DFT results

Formula & Symmetry & System & expt. & Method & Remark & Calculated band gap [eV] \\
\hline
14H-silicon carbide & - & - & SiC (4H, P63mc): band gap = 3.2 eV (indirect) & WC & - & 1.8 \\
hexagonal molybdenum disilicide & - & - & - & LDA (VWN)+SOC & doubtful: the gap is so narrow that the bands may be crossed or inverted & 0.0 \\
Mo$_{3}$S$_{5}$Te & - & isolated sheet, +2% biaxial strain in its plane & - & GFN1-xTB (tight binding) & - & 1.0 \\
La2CuAl & P4/mmm & -0.5% uniaxial strain along [001] & - & DFT-PBEsol & - & 0.0 \\
ordered YIn$_{0.5}$Ga$_{0.5}$O$_{3}$ & P$\bar{6}$m2 & +1.2% shear strain between [11-20] and [0001] & - & PBE0@PBE & - & 4.4 \\
full-Heusler FeCo$_{2}$Si & - & +1% biaxial strain in the (001) plane, other dimensions held & - & PW91 & - & 0.0 \\
Hf3ZrO8 & P-4m2 & - & - & GW (G0W0 from PBE) & - & 6.0 \\
Hf3Zr2O4N & R3m & - & - & vdW-DF & - & 0.0 \\
Cs$_{2}$PbSnBr$_{6}$ & P4/mmm & +1.2% uniaxial strain along [100] & - & DFT-PBE & - & 1.0 \\
ZrSnSe$_{4}$ & P$\bar{3}$m1 & - & - & DFT (LDA) & doubtful: the gap is so narrow that the bands may be crossed or inverted & 0.1 \\
C15 NbCr$_{2}$ & Fd$\bar{3}$m & - & - & PBE+SOC & - & 0.0 \\
Cs$_{2}$SnBr$_{6}$ (cesium hexabromostannate) & Fm$\bar{3}$m & - & - & DFT-PBEsol & - & 1.4 \\
Pd$_{4}$Sn$_{2}$Si$_{3}$ & Amm2 & on the lattice of Pd4Ge2Si3 & - & DFT-PBE & - & 0.0 \\
WMoS2Se2 & P-6m2 & +1% biaxial strain in the (0001) plane, other dimensions held & WMoS2Se2 (alloy, P63/mmc): optical gap = 1.74 eV (nanostructure, UV-Vis absorbance) & GFN1-xTB (tight binding) & - & 1.2 \\
PbY2ZrO6 & R32 & on the lattice of PbSc2ZrO6 & - & DFT-PBEsol & - & 1.9 \\
LiAlSbNbO$_{6}$ & Pm & - & - & DFT-PBEsol & - & 2.7 \\